GaGe2SbTe5 [P3m1] (-1.5% isotropic strain within the (0001) plane) was studied in rev-vdW-DF2, where its cell parameter a equals 4.132 angstrom, its lattice parameter c equals 17.04 angstrom, its density ρ equals 6.424 g/cm3, its avg. NN distance r_NN equals 2.912 angstrom, its shortest Sb nearest-neighbour distance equals 2.991 angstrom and its longest Sb–neighbour distance in the first coordination sphere equals 3.171 angstrom.

Within PBEsol, In3GaSb4 [P3m1] is found to have a cell parameter a of 4.527 angstrom, a lattice parameter c of 14.93 angstrom, a density ρ of 5.648 g/cm3, an avg. NN distance r_NN of 2.757 angstrom, a shortest In nearest-neighbour distance of 2.797 angstrom and a longest In–neighbour distance in the first coordination sphere of 2.833 angstrom.

Within PBE+U, Co3Fe2O8V [R-3m] is found to have a cell parameter a of 5.961 angstrom and a lattice parameter c of 14.77 angstrom.

F2N2PbSi [Cmmm] was studied in PBE+D3(BJ) (remark: doubtful), where its cell parameter a equals 6.388 angstrom, its length of lattice vector b equals 7.606 angstrom and its mean distance between the lead site and the 6 closest atoms equals 2.329 angstrom.

Ba3N [P63/mcm] was studied in PBE, where its cell parameter a equals 7.712 angstrom, its lattice parameter c equals 7.057 angstrom, its density ρ equals 3.892 g/cm3, its avg. NN distance r_NN equals 2.736 angstrom, its shortest Ba nearest-neighbour distance equals 2.736 angstrom and its longest Ba–neighbour distance in the first coordination sphere equals 2.736 angstrom. In experiments on it, a = 7.642, c = 7.05 Å (293 K).

Within PBE, Ba6In5N [R-3c] is found to have a cell parameter a of 8.280 angstrom, a lattice parameter c of 44.67 angstrom, a density ρ of 5.305 g/cm3, an avg. NN distance r_NN of 2.922 angstrom, a shortest N nearest-neighbour distance of 2.789 angstrom and a longest N–neighbour distance in the first coordination sphere of 2.789 angstrom. In the lab, Ba6In5N (R-3c) shows a = 8.234, c = 44.12 Å (293 K, diffraction).

Within PBEsol, As4Mg4RbSc [P2/m] is found to have a cell parameter a of 7.058 angstrom, a length of lattice vector b of 4.322 angstrom, a lattice parameter c of 7.648 angstrom, a density ρ of 3.753 g/cm3, an avg. NN distance r_NN of 2.686 angstrom and a ∠(a, c) of the conventional cell of 90.58 deg.

Within PBE, Al2C2Ca3Hf3 [P-4m2] (uniaxially strained by +0.5% along [110]) is found to have a cell parameter a of 4.667 angstrom, a lattice parameter c of 9.468 angstrom, a density ρ of 5.909 g/cm3, an avg. NN distance r_NN of 2.496 angstrom, a shortest C nearest-neighbour distance of 2.176 angstrom and a longest C–neighbour distance in the first coordination sphere of 2.558 angstrom.

Within PBEsol, MnFeNi [P3m1] is found to have a cell parameter a of 2.427 angstrom, a lattice parameter c of 5.978 angstrom, a density ρ of 9.228 g/cm3, an avg. NN distance r_NN of 2.367 angstrom, a shortest Ni nearest-neighbour distance of 2.427 angstrom and a longest Ni–neighbour distance in the first coordination sphere of 2.487 angstrom.

Pd2Au [Cmcm] (at 2 GPa) was studied in PBEsol, where its cell parameter a equals 3.920 angstrom, its length of lattice vector b equals 11.82 angstrom, its lattice parameter c equals 3.927 angstrom, its density ρ equals 14.95 g/cm3, its avg. NN distance r_NN equals 2.766 angstrom and its shortest Au nearest-neighbour distance equals 2.763 angstrom.

Co6NbTa [P4/mmm] was studied in LDA, where its cell parameter a equals 3.558 angstrom, its lattice parameter c equals 7.116 angstrom, its density ρ equals 11.57 g/cm3 and its avg. NN distance r_NN equals 2.515 angstrom.

Within PBE+D3(BJ), Ta2WS6 [Cm] is found to have a cell parameter a of 5.640 angstrom, a length of lattice vector b of 9.770 angstrom, a lattice parameter c of 6.219 angstrom, a density ρ of 7.506 g/cm3, an avg. NN distance r_NN of 2.427 angstrom and a ∠(a, c) of the conventional cell of 107.6 deg.

HfO8Ti2Zr [Pmmm] (+1% isotropic strain within the (001) plane) was studied in PBE, where its cell parameter a equals 3.155 angstrom, its length of lattice vector b equals 6.800 angstrom, its lattice parameter c equals 6.744 angstrom, its density ρ equals 5.663 g/cm3, its avg. NN distance r_NN equals 2.030 angstrom and its shortest O nearest-neighbour distance equals 2.010 angstrom.

Within PBE, Ga4InN5 [R3m] is found to have a cell parameter a of 3.284 angstrom, a lattice parameter c of 40.47 angstrom, a density ρ of 6.111 g/cm3 and an avg. NN distance r_NN of 1.978 angstrom.

Ca4Ni9O17 [C2] was studied in PBE+U, where its cell parameter a equals 10.51 angstrom, its length of lattice vector b equals 6.025 angstrom, its lattice parameter c equals 10.93 angstrom and its ∠(a, c) of the conventional cell equals 99.50 deg.

Within r2SCAN, OTe2Y2 [P-6m2] (uniaxially strained by +1% along [0001]) is found to have a cell parameter a of 3.998 angstrom, a lattice parameter c of 10.11 angstrom, a density ρ of 5.325 g/cm3, an avg. NN distance r_NN of 2.736 angstrom, a shortest Te nearest-neighbour distance of 3.021 angstrom and a longest Te–neighbour distance in the first coordination sphere of 3.108 angstrom.

Within PBEsol, rutile O2Ti (-3% isotropic strain within the (001) plane) is found to have a cell parameter a of 4.460 angstrom, a lattice parameter c of 3.013 angstrom, a density ρ of 4.424 g/cm3, an avg. NN distance r_NN of 1.918 angstrom, a shortest O nearest-neighbour distance of 1.918 angstrom and a longest O–neighbour distance in the first coordination sphere of 1.949 angstrom. When unstrained O2Ti (rutile, P42/mnm) is measured, a = 4.585, c = 2.953 Å and the density is 4260 kg/m³ (298 K).

Within r2SCAN, hexagonal Laves phase Al2Hf (+3% isotropic strain within the (0001) plane) is found to have a cell parameter a of 5.378 angstrom, a lattice parameter c of 8.516 angstrom, a density ρ of 7.237 g/cm3, an avg. NN distance r_NN of 2.770 angstrom, a shortest Hf nearest-neighbour distance of 3.073 angstrom and a longest Hf–neighbour distance in the first coordination sphere of 3.296 angstrom. When unstrained Al2Hf (P63/mmc) is measured, a = 5.25, c = 8.68 Å and the density is 7.532 g/cm³ (X-ray).

Within PBE, PtSi4Ta2W [Pm] (uniaxially strained by +0.75% along [010]) is found to have a cell parameter a of 4.738 angstrom, a length of lattice vector b of 4.213 angstrom, a lattice parameter c of 6.163 angstrom, a density ρ of 11.66 g/cm3, an avg. NN distance r_NN of 2.503 angstrom and a shortest W nearest-neighbour distance of 2.473 angstrom.

Within PBEsol, beta-quartz O2Si is found to have a cell parameter a of 5.083 angstrom, a lattice parameter c of 5.563 angstrom, a density ρ of 2.404 g/cm3, an avg. NN distance r_NN of 1.617 angstrom, a shortest Si nearest-neighbour distance of 1.617 angstrom and a longest Si–neighbour distance in the first coordination sphere of 1.617 angstrom. Experiment gives it a = 5, c = 5.46 Å (high-temperature quartz, high-temperature phase, above 573 C) and a density of 2.533 g/cm³ (high quartz (hexagonal, called α in source), high-temperature form).

Within PBEsol, NaH2AlCO5 [Imma] (uniaxially strained by +2% along [001]) is found to have a cell parameter a of 5.584 angstrom, a length of lattice vector b of 6.652 angstrom, a lattice parameter c of 10.47 angstrom, a density ρ of 2.458 g/cm3, an avg. NN distance r_NN of 1.345 angstrom and a shortest Na nearest-neighbour distance of 2.401 angstrom. Experiment gives NaH2AlCO5 (Imma) a = 5.585, b = 6.759, c = 10.425 Å (diffraction, on the paper's own axes). Experiment gives unstrained NaH2AlCO5 (dawsonite, Imma) a density of 2.434 g/cm³ (X-ray cell).

MgSSnTe [P4/mmm] (at 1 GPa) was studied in PBE, where its cell parameter a equals 4.110 angstrom, its lattice parameter c equals 6.056 angstrom, its density ρ equals 4.914 g/cm3, its avg. NN distance r_NN equals 2.906 angstrom, its shortest Mg nearest-neighbour distance equals 2.906 angstrom and its longest Mg–neighbour distance in the first coordination sphere equals 3.028 angstrom.

AgAs2CuS2 [Pmn21] was studied in PBE, where its cell parameter a equals 3.886 angstrom, its length of lattice vector b equals 11.88 angstrom, its lattice parameter c equals 5.692 angstrom, its density ρ equals 4.871 g/cm3 and its avg. NN distance r_NN equals 2.325 angstrom.

V2W3C2N3 [Pm] (+3% biaxial strain in the (001) plane) was studied in LDA, where its cell parameter a equals 5.015 angstrom, its length of lattice vector b equals 2.823 angstrom, its lattice parameter c equals 7.380 angstrom, its density ρ equals 12.15 g/cm3, its avg. NN distance r_NN equals 2.146 angstrom and its shortest W nearest-neighbour distance equals 2.158 angstrom.

HgZnTe2 [P-4m2] (+1.5% biaxial strain in the (110) plane) was studied in PBE, where its cell parameter a equals 4.517 angstrom, its lattice parameter c equals 6.552 angstrom, its density ρ equals 6.478 g/cm3, its avg. NN distance r_NN equals 2.751 angstrom, its shortest Hg nearest-neighbour distance equals 2.874 angstrom and its longest Hg–neighbour distance in the first coordination sphere equals 2.874 angstrom.

Within PBE, zincblende AlN is found to have a cell parameter a of 4.401 angstrom, a density ρ of 3.194 g/cm3, an avg. NN distance r_NN of 1.906 angstrom, a shortest Al nearest-neighbour distance of 1.906 angstrom and a longest Al–neighbour distance in the first coordination sphere of 1.906 angstrom. In experiments on AlN (F-43m), a = 4.38 Å (zincblende, 298 K). In experiments on AlN (wurtzite, P63mc), the density is 3.3 g/cm³ (298 K).

Au5Sn [R32] (-0.75% biaxial strain in the (0001) plane) was studied in r2SCAN (remark: doubtful: the k-mesh, or the interpolation on it, may be too coarse), where its cell parameter a equals 5.079 angstrom, its lattice parameter c equals 14.76 angstrom, its density ρ equals 16.67 g/cm3, its avg. NN distance r_NN equals 2.917 angstrom, its shortest Sn nearest-neighbour distance equals 2.933 angstrom and its longest Sn–neighbour distance in the first coordination sphere equals 2.992 angstrom. As measured, unstrained Au5Sn (ζ', R32) has a density of 16300 kg/m³, or 16.3 g/cm³. As measured, unstrained Au5Sn (R32) has a = 5.092, c = 14.333 Å (diffraction).

Ag2CoCu [Ama2] was studied in PBEsol, where its cell parameter a equals 4.322 angstrom, its length of lattice vector b equals 9.549 angstrom, its lattice parameter c equals 5.404 angstrom, its density ρ equals 10.07 g/cm3, its avg. NN distance r_NN equals 2.561 angstrom and its shortest Cu nearest-neighbour distance equals 2.488 angstrom.

Cu2InGaO4 [P-3m1] was studied in PBEsol, where its cell parameter a equals 3.129 angstrom, its lattice parameter c equals 11.52 angstrom, its density ρ equals 6.385 g/cm3 and its avg. NN distance r_NN equals 1.896 angstrom.

Within PBEsol, NbO6Sr2Ti [P4/mmm] (uniaxially strained by -0.8% along [001]) is found to have a cell parameter a of 3.966 angstrom, a lattice parameter c of 7.856 angstrom, a density ρ of 5.537 g/cm3, an avg. NN distance r_NN of 2.116 angstrom, a shortest O nearest-neighbour distance of 1.946 angstrom and a longest O–neighbour distance in the first coordination sphere of 1.983 angstrom.

C8Si7Sn [Cm] was studied in PBEsol, where its cell parameter a equals 13.69 angstrom, its length of lattice vector b equals 3.137 angstrom, its lattice parameter c equals 10.43 angstrom, its density ρ equals 3.898 g/cm3, its avg. NN distance r_NN equals 1.893 angstrom and its ∠(a, c) of the conventional cell equals 128.5 deg.

Within PBEsol, Ru3Ga4 [C2/m] (+1% biaxial strain in the (100) plane) is found to have a cell parameter a of 11.47 angstrom, a length of lattice vector b of 4.108 angstrom, a lattice parameter c of 5.148 angstrom, a density ρ of 8.499 g/cm3, an avg. NN distance r_NN of 2.510 angstrom and a shortest Ga nearest-neighbour distance of 2.529 angstrom.